Simulation summary

SevenNet-l3i5 (machine-learned potential) predicts that Ru2Ir (Immm) has a formation energy per atom of 0.0 eV per atom.

Stillinger-Weber (force field) gives trigonal Zn6S2Se3Te (No. 156) a min. optical phonon freq. at Γ (imag. as negative) of 38.31 cm^-1.

LDA predicts that hexagonal Al3Ta3N8 (No. 174) has a me* of 0.82 m_0.

rev-vdW-DF2 predicts that tetragonal CdGeO2 (No. 99) (at 1 gigapascals) (remark: doubtful: it relaxed to a cell whose proportions differ from the given one's by over 8%) has an average volume per atom of 14 Å^3/atom.

PBEsol gives triclinic ScInSiGeO7 (No. 1) (under biaxial strain of +1.2% in the (001) plane) a me* of 0.43 m_0.

PET-OMat-S (machine-learned potential) predicts that HfFePdSi2 (I-4m2) has a VRH shear modulus G of 76.78 GPa, a Young's modulus E in the Hill approximation of 201.1 GPa, a second-order elastic constant C11 of 238.1 GPa, a second-order elastic constant C12 of 154.5 GPa, a second-order elastic constant C13 of 121.7 GPa and a second-order elastic constant C33 of 318.9 GPa.

LDA gives orthorhombic ordered InAs0.5Sb0.5 (No. 25) (remark: doubtful) an average band velocity magnitude at EF of 10.15 10⁵ m/s.

EAM (force field) gives monoclinic CuAl3 (No. 12) (+2.4% uniaxial deformation along [100]) (remark: without LO-TO splitting) a highest optical phonon frequency at Γ of 446 cm^-1.

PBE gives CoAl3 (P4/mmm) an average volume per atom of 14 Å^3/atom.

LDA gives WAs2O7 (P21/c) a me* of 1.13 m_0.

Measurements on unstrained HfSe2 (1T, P-3m1) find a smallest direct gap of 2.02 eV (reflectivity). r2SCAN gives HfSe2 (P21/c) (-1% biaxial strain in the (100) plane) a calculated direct band gap of 1.249 eV.

SevenNet-l3i5 (machine-learned potential) predicts that cubic PtLiSi (No. 216) (remark: without LO-TO splitting) has a highest optical phonon frequency at Γ of 416 cm^-1.

Experimentally, Fe3Se4 (monoclinic, pseudo NiAs type, C2/m) has an ordered moment of 2.89 μB (powder, for Fe, 4.2 K, Fe(1) site, 2(c), neutron diffraction). PBEsol predicts that monoclinic triiron tetraselenide (No. 12) (AFM, alternating (010) planes) has an electronic density of states near the Fermi level (within about 0.4 eV) of 0.930 states/eV per atom, a maximum spin magnetic moment on a single atom of 0.016 μB and a relative energy vs. the run started from ferromagnetic order of -0.12 meV per Fe atom.

PW91 predicts that rhombohedral Ta2WCo9 (No. 160) has an electronic density of states near the Fermi level (within about 0.4 eV) of 0.936 states/eV per atom.

PBEsol predicts that tetragonal scandium niobate (No. 115) has an average volume per atom of 10 Å^3/atom.

PET-MAD-S 1.6 (machine-learned potential) predicts that monoclinic PdNiGe2 (No. 11) ((001)-plane biaxial strain: +1%, cell clamped out of plane) has a strain energy of 2.622 meV/atom and an average in-plane stress (tensile positive) of 2.776 GPa.